First-principles data

CaTiO3 in I4/mcm, on the lattice of SrTiO3 by DFT-PBEsol → maximum zone-centre phonon frequency ω_max of the modelled cell 769.6 1/cm
α-silicon nitride, -1% isotropic strain within the (0001) plane by GFN1-xTB (tight binding) → theoretical energy gap 4.96 eV; vs experiment: unstrained Si3N4 (P31c): optical gap = 5.6 eV (powder, diffuse reflectance edge)